DFT results

According to SevenNet-0 (machine-learned potential), corundum-type Ti2O3 in R-3c has a mean atomic volume of 10.6 Å3/atom. Experimentally, it has a volume of 10.44 Å³/atom (diffraction).
According to PET-MAD-S 1.6 (machine-learned potential), fluorite-type PtGa2 in Fm-3m has a mean atomic volume of 17.5 Å3/atom. Measurements on it find a volume of 17.21 Å³/atom (diffraction).
At the DFT-LDA level, Hf4C3N in Pm-3m shows a mean atomic volume of 11.8 Å3/atom.
At the AM05 level, BaLaBiCl8 in C2 shows a mean atomic volume of 26.7 Å3/atom.
According to DFT-LDA, ilmenite-type LiAsO3 has a mean atomic volume of 9.4 Å3/atom. Experimentally, LiAsO3 (R-3) has a volume of 9.48 Å³/atom (diffraction).
At the GFN1-xTB (tight binding) level, Ga3AlO6 in Cm shows a mean atomic volume of 11.1 Å3/atom.
At the GGA-PBE level, tetragonal ZrO2 shows a mean atomic volume of 11.6 Å3/atom. Experiment gives it a volume of 11.13 Å³/atom (diffraction).
At the GGA-PBEsol level, Sc3BiO4Se2 in Amm2 shows a mean atomic volume of 15.5 Å3/atom.
At the Stillinger-Weber (force field) level, Zn5S2Se2Te in R3m shows a mean atomic volume of 22.9 Å3/atom.
At the PET-OMat-S (machine-learned potential) level, TaNbN2 in P-6m2 shows a mean atomic volume of 10.8 Å3/atom.
At the rigid-ion Morse (force field) level, Zr3SiO8 in P2/m shows a mean atomic volume of 11.7 Å3/atom.
At the GGA-PBE level, TaAg4W3 in Im-3m shows a mean atomic volume of 16.9 Å3/atom.
According to GGA-PBE, BaCaPb2Ti4O12 in Amm2 has a mean atomic volume of 13.8 Å3/atom.
At the GGA-PBEsol level, SrLiSn in P63/mmc shows a mean atomic volume of 27.3 Å3/atom.
According to WC, beta-Si3N4 has a mean atomic volume of 10.6 Å3/atom. In experiments on it, the volume is 10.39 Å³/atom (200 K, diffraction).
At the SevenNet-l3i5 (machine-learned potential) level, ordered In0.5Ga0.5As in P3m1 shows a mean atomic volume of 26.8 Å3/atom.